Simulation summary

Cs2UO2Cl4 (C2/m) by r2SCAN+D4 => lowest optical phonon at the zone centre (negative if imaginary) 38.32 cm⁻¹, mean electronic relative permittivity 2.806, long-wavelength refractive index (mean over directions) 1.675 [experiment: refractive index = 1.608 (at 589 nm, least principal value)]
Pt₅Cu (P4/mmm, tetragonal) by LDA (VWN) => density of states within about 0.2 eV of the Fermi level 1.497 states/eV per atom
Zn₆SSe₂Te₃ (Pm, monoclinic), +3% equibiaxial strain in (001) by DFT-PBEsol => mean electron effective mass 0.09 electron masses
β-KrF₂ (P4₂/mnm, tetragonal) by MGGAC => calculated band gap 4.10 eV
NbMo (Cmmm, orthorhombic) by mBEEF => volume 16.3 Å³ per atom
GdAg2Zn (C2/c) by PET-OMat-S (machine-learned potential) => formation energy -0.27 eV per atom
Cd₆InSb (I4/mmm, tetragonal) by DFT-PBEsol (remark: without LO-TO splitting) => highest zone-center phonon frequency 165 cm⁻¹
Mn₄N (Pm-3m, cubic) by DFT-r2SCAN (remark: doubtful) => bulk modulus 116 GPa
CaLa₂ZrO₆ (R-3, rhombohedral) by vdW-DF-cx => volume 14.7 Å³ per atom
Si₃TeO₈ (C2, monoclinic), in the TeSe₃O₈ lattice by SCAN+rVV10 (remark: doubtful) => hole mass (harmonic mean over directions) 1.758 m_e
LaYAl2O6 (Pmma), Pmma order with 33% unlike pairs by DFT-r2SCAN => volume 10.5 Å³ per atom
pyrite-type PbO2 (Pa-3), +1% uniaxial strain along [111] by GAM => volume 13.8 Å³ per atom [experiment: unstrained PbO2 (P42/mnm): volume = 13.88 Å³/atom (diffraction)]